Computed values

TaMoCu3Ni3 in P-6m2, 1 + 1 superlattice by GGA-PBEsol => volume 12.2 Å³/atom
tetragonal ZrO2 by r²SCAN => volume 11.3 Å³/atom; vs measured: volume 11.16 Å³/atom (diffraction)
BiInAs2 in #160 by WC => density of states within about 0.4 eV of the Fermi level 0.476 states/eV per atom
K2ZnCdF6 in #123, 1 + 1 superlattice by GGA-PBEsol => calculated band gap 2.89 eV
NbAs in I41md by vdW-DF3-opt1 (remark: doubtful: it includes the strain energy of another functional's geometry) => formation energy -0.70 eV/atom
Mg3ZnSe2S2 in #35, 1 + 1 superlattice by vdW-DF2 => onset of strong absorption (10 per μm) 3.189 eV, reflectance at 589 nm 19.80 %, refractive index at 589 nm 2.603, extinction coefficient at 589 nm 0.027, refractive index at 193 nm 2.031, extinction coefficient at 193 nm 1.571
Ba2SbSnP in #11 by GGA-PBEsol => formation energy -0.83 eV/atom
TaZrInGa in #99 by rMS-RPBEl (remark: doubtful: it includes the strain energy of another functional's geometry) => formation energy -0.23 eV/atom